First-principles data

* Y₄MnGa₁₂ (Im-3m): r2SCAN meta-GGA electrons per atom (filled shells, Ga 4p) 2.0, band centre from the Fermi level (filled shells, Ga 4p) -3.23 eV
* Na₂IrF₆ (P4₂/mnm): r2SCAN meta-GGA electrons per atom (filled shells, Ir 5d) 6.4, band centre from the valence band top (filled shells, Ir 5d) -3.34 eV, electrons per atom (filled shells, F 2p) 5.6, band centre from the valence band top (filled shells, F 2p) -4.57 eV
* Tm₂In (P6₃/mmc): r2SCAN meta-GGA (remark: metallic, and in good metals electrons carry most of the heat) bulk over shear modulus 1.89, longitudinal sound speed 3.35 km/s, transverse sound speed 1.86 km/s, mean sound speed 2.08 km/s, Debye temperature 207 K, minimum lattice thermal conductivity 0.44 W/(m K)
* Sr2Zn5Si3 (P4mm): r2SCAN meta-GGA interband ε2 (3 eV) 20, interband ε2 (5 eV) 7.0
* K₂MnZr₂Te₆ (C2/m): r2SCAN+rVV10 quadrupole coupling size (Mn) 4.61 MHz, highest NQR line (Mn) 1.38 MHz, field gradient Vzz (Zr) -1.78 ×10²¹ V/m², field gradient's asymmetry (Zr) 0.18, quadrupole coupling size (Zr) 7.56 MHz, highest NQR line (Zr) 2.25 MHz
* Hf2NbGe6 (C222): r2SCAN meta-GGA elastic constant (C44) 86.7 GPa, elastic constant (C55) 90.8 GPa, elastic constant (C66) 110 GPa
* Tl4MnIn3S8 (R-3m): r2SCAN meta-GGA energy of formation -0.69 eV per atom
* Mg₂Ag₆Zn₃ (C2/m): r2SCAN meta-GGA permittivity at 633 nm (ε1) -13, permittivity at 633 nm (ε2) 12
* Ag2CuBrCl2 (Cmc21): r2SCAN+rVV10 electrons per atom (filled shells, Ag 4d) 9.9, band centre from the valence band top (filled shells, Ag 4d) -3.02 eV, electrons per atom (filled shells, Cu 3d) 9.8, band centre from the valence band top (filled shells, Cu 3d) -0.98 eV, electrons per atom (filled shells, Br 4p) 5.5, band centre from the valence band top (filled shells, Br 4p) -3.59 eV
* Tl₃RuBr₂F₆ (C2/m): HSE06 hybrid DFT theoretical band gap 0.00 eV
* Rb3MgBr5 (I4/mcm): r2SCAN+rVV10 field gradient Vzz (Mg) -0.41 ×10²¹ V/m², field gradient's asymmetry (Mg) 0.00, quadrupole coupling size (Mg) 1.97 MHz, highest NQR line (Mg) 0.591 MHz
* RbCuTiSe₂S (Cmcm): r2SCAN meta-GGA sunlight absorbed by an opaque piece 66 %, daylight through a 10 nm film 63 %, width of hyperbolic range 0.00 eV, mean interband ε2 from 800 to 2500 nm 7.5
* AuInS (P2₁/c): r2SCAN meta-GGA elastic constant (C46) -5.7 GPa
* Pb₂YSbO₆ (Fm-3m): r2SCAN meta-GGA nearest neighbours (Sb–O) 1.97 Å, nearest neighbours (Y–O) 2.20 Å, nearest neighbours (Pb–O) 2.95 Å
* VCoNiRh (Pmmm): r2SCAN meta-GGA mean Bader charge (V) 1.18 e, mean Bader charge (Co) -0.09 e, mean Bader charge (Ni) -0.31 e, mean Bader charge (Rh) -0.78 e
* TlPb₂LaBr₈ (P2/m): r2SCAN+rVV10 hole mass (along b) 0.59 m_e, hole mass (at 16° from [101]) 1.2 m_e, hole mass (at 18° from [10−1]) 3.2 m_e
* LaZrIr (P4/nmm): r2SCAN meta-GGA unscreened plasma energy of free electrons 4.53 eV, least unscreened plasma energy over polarisations 4.32 eV, lowest plasmon 12.32 eV, sunlight absorbed by an opaque piece 47 %, daylight through a 10 nm film 32 %, width of hyperbolic range 0.00 eV
* La₂NiGe (Pnma): r2SCAN meta-GGA electrons per atom (filled shells, La 5d) 2.2, band centre from the Fermi level (filled shells, La 5d) -1.88 eV, electrons per atom (filled shells, La 4f) 0.2, band centre from the Fermi level (filled shells, La 4f) -1.39 eV, electrons per atom (filled shells, Ni 3d) 8.8, band centre from the Fermi level (filled shells, Ni 3d) -1.87 eV
* C₆H₁₄N₈O₁₀S (C2/c): r2SCAN+rVV10 volume 8.7 Å³ per atom [expt.: volume = 9.13 Å³/atom (150 K, diffraction)]
* UAm₆O₁₂ (R-3): r2SCAN meta-GGA (remark: metallic, and in good metals electrons carry most of the heat) bulk over shear modulus 2.43, longitudinal sound speed 4.58 km/s, transverse sound speed 2.36 km/s, mean sound speed 2.64 km/s, Debye temperature 318 K, minimum lattice thermal conductivity 0.85 W/(m K)
* Cs₂RhO₃ (Cmcm): r2SCAN+rVV10 distance to the next valence band of its spin 0.28 eV
* Sc₂Pd₃Si₂ (Pbam): r2SCAN meta-GGA permittivity at 633 nm (ε1) 0.80, permittivity at 633 nm (ε2) 20
* β-MgCl₂: r2SCAN+rVV10 shear modulus 14.0 GPa, Young's modulus 35.2 GPa, Poisson ratio 0.25, density 2.39 g/cm³, hydrostatic bulk modulus 19.6 GPa, universal anisotropy index 4.1 [expt.: MgCl2 (hexagonal, R-3m): density = 2320 kg/m³ (298 K)]
* Cs₂BeBr₄ (Pnma): r2SCAN+rVV10 shifted to the HSE06 gap onset of direct absorption at 1 per μm 6.16 eV, theoretical onset above band gap 0.22 eV, onset of direct absorption at 10 per μm 6.84 eV, direct absorption at 589 nm 0.00 per μm, efficiency of an ideal solar cell 0.5 μm thick by direct absorption 0.0 %
* TiNi₂Pt₉ (P4/mmm): r2SCAN meta-GGA field gradient Vzz (Ti) -0.55 ×10²¹ V/m², field gradient's asymmetry (Ti) 0.00, quadrupole coupling size (Ti) 3.29 MHz, highest NQR line (Ti) 0.706 MHz
* RbHgTlTe (F-43m): r2SCAN shifted to the HSE06 gap + SOC direct absorption at 589 nm 30 per μm, efficiency of an ideal solar cell 0.5 μm thick by direct absorption 32.7 %
* Sn₄Sb₂AsSe (Fmm2): r2SCAN+rVV10 electrons per atom (filled shells, Sn 5s) 1.6, band centre from the Fermi level (filled shells, Sn 5s) -6.73 eV, electrons per atom (filled shells, Sn 5p) 2.2, electrons per atom (filled shells, Sb 5s) 1.6, band centre from the Fermi level (filled shells, Sb 5s) -9.38 eV, electrons per atom (filled shells, Sb 5p) 3.3
* C6H6CdN4 (P-1): r2SCAN+rVV10 shifted to the HSE06 gap refractive index at long wavelengths 1.64, electronic permittivity 2.68, refractive index at 589 nm 1.66, birefringence at long wavelengths 0.091, birefringence at 589 nm 0.097, Abbe number 40
* CoRh₄Ir₄ (I4/mmm): r2SCAN meta-GGA largest spin moment within a sphere 1.96 μB
* LiPaBr₆ (C2): r2SCAN+rVV10 energy of formation -1.62 eV per atom
* C₁₀H₆CrO₅ (P-1): r2SCAN+rVV10 nearest neighbours (H–O) 1.02 Å, nearest neighbours (H–C) 1.08 Å, nearest neighbours (C–O) 1.16 Å, nearest neighbours (C–C) 1.40 Å, nearest neighbours (Cr–C) 1.82 Å
* Ba4RhAuZn2 (P-6m2): r2SCAN+rVV10 elastic constant (C11) 42.1 GPa, elastic constant (C12) 26.4 GPa, elastic constant (C13) 8.6 GPa, elastic constant (C33) 24.1 GPa, elastic constant (C44) 2.3 GPa